FeTaB(10-10) surface in No. 189, 20.5-Å-thick slab
functional: HSE06 hybrid DFT
remark: doubtful: the cells may be in different spin or electronic states, so their differences needn't come from the stated change
density of states within about 0.2 eV of the Fermi level: 0.427 states/eV per atom

CuNi4 in No. 139
functional: r2SCAN meta-GGA
net moment: 0.54 μB per atom

W2ReO9 in Cmmm, neutral O vacancy (site 2 of 4), 24-atom cell, from the pure elements
functional: r2SCAN meta-GGA
defect formation energy: 4.44 eV

AgCo4Nb in No. 216, neutral H(i), periodic cell with 24 atoms
functional: DFT-LDA
density of states within about 0.4 eV of the Fermi level: 1.355 states/eV per atom
spin polarisation near the Fermi level: -40.68 %
net spin moment of the cell: 10.08 μB
largest spin moment on one atom: 0.880 μB

infinite-layer CuCaO2, W(Ca), 1 out of 8
functional: r2SCAN meta-GGA
substitution energy: 4.51 eV

TaO2F in No. 74
functional: HSE06 hybrid DFT
calculated widest gap near the Fermi level: 4.123 eV
calculated gap between filled and empty levels: 4.123 eV
lab value: TaO2F (perovskite-type with empty A site, Pm-3m): band gap = 4.1 eV (powder, diffuse reflectance)

MgFe4Sn6 in I-42m, (001) surface, 9.5 Å film
functional: optB88-vdW
work function: 4.44 eV

AuScBaTe3 in No. 11
functional: r2SCAN meta-GGA
hole mass (harmonic mean over directions): 0.344 m_e

AgLaSrSTe2(0 1 0) surface in No. 63, 21.6-Å-thick slab
functional: HISS
electron affinity: 2.39 eV

Ag3BaSb2 in No. 2, neutral V(Ag) (next to 7 Ag and 3 Sb), 24-atom supercell, referenced to the pure elements
functional: DFT (PBEsol)
defect formation energy: 0.24 eV

3R-InAgO2, Cr(Ag), with 25% chromium
functional: r2SCAN+SOC
remark: doubtful: differences from other cells or methods may come from unequal k-meshes, smearings or other settings
largest spin moment on one atom: 4.067 μB

In2Au5(1 1 0) surface in No. 15, 9.6-Å-thick slab
functional: HSE06 hybrid DFT
remark: doubtful: the cells may differ in a second way, such as a distortion that only some of them made, so their differences needn't come from the stated change
work function: 4.64 eV

IrCaO4(0 1 0) surface in No. 14, 5.1-Å-thick slab
functional: HSE12s
largest spin moment on one atom: 0.405 μB

CuP2 in No. 14, neutral P(i), 24-atom simulation cell, Cu-rich chemical potentials
functional: PET-OMAD-S (machine-learned potential)
defect formation energy: 2.60 eV

RhIn2S4 in Imma, neutral In interstitial, 28-atom cell
functional: r2SCAN meta-GGA
density of states within about 0.4 eV of the Fermi level: 0.169 states/eV per atom

ordered SrZn2Ge0.5Si1.5 in No. 115, Al(Si) (4-fold site), 1 out of 12
functional: HSE06 hybrid DFT
remark: doubtful
density of states within about 0.4 eV of the Fermi level: 0.154 states/eV per atom

Ag3SrSe3 in No. 148, neutral Sr(i), periodic cell with 28 atoms
functional: r2SCAN meta-GGA
density of states within about 0.4 eV of the Fermi level: 0.458 states/eV per atom

Ga2In5AsSb6 in No. 8
functional: HSE06 hybrid DFT
calculated widest gap near the Fermi level: 0.245 eV
calculated gap between filled and empty levels: 0.245 eV

ordered LaRh2Ge1.5Si0.5 in No. 115, neutral V(Ge) (4-fold site), 40-atom supercell, referenced to the pure elements
functional: DFT (PBEsol)
defect formation energy: 1.61 eV

CrVGe2O8 in No. 44
functional: MACE-MPA-0 (machine-learned potential)
bulk modulus: 195 GPa

NiPd2CoMn4 in No. 139
functional: DFT (PBEsol)
bulk modulus: 170 GPa

SnTiMg2 in No. 123, neutral Ti(Mg), 32-atom supercell, referenced to the pure elements
functional: DFT (PBEsol)
defect formation energy: 0.01 eV

ZnPd2Zr3 in No. 99, neutral V(Pd) (13-fold site), 24-atom supercell, referenced to the pure elements
functional: DFT (PBEsol)
defect formation energy: 2.10 eV

AlAg4Au5 in No. 123, Pb(Al), 1 out of 4
functional: r2SCAN meta-GGA
lattice constant a: 3.013 Å
lattice constant c: 19.31 Å
mean distance from the doped site to its 12 nearest neighbours: 2.936 Å
change in volume per atom: 2.463 %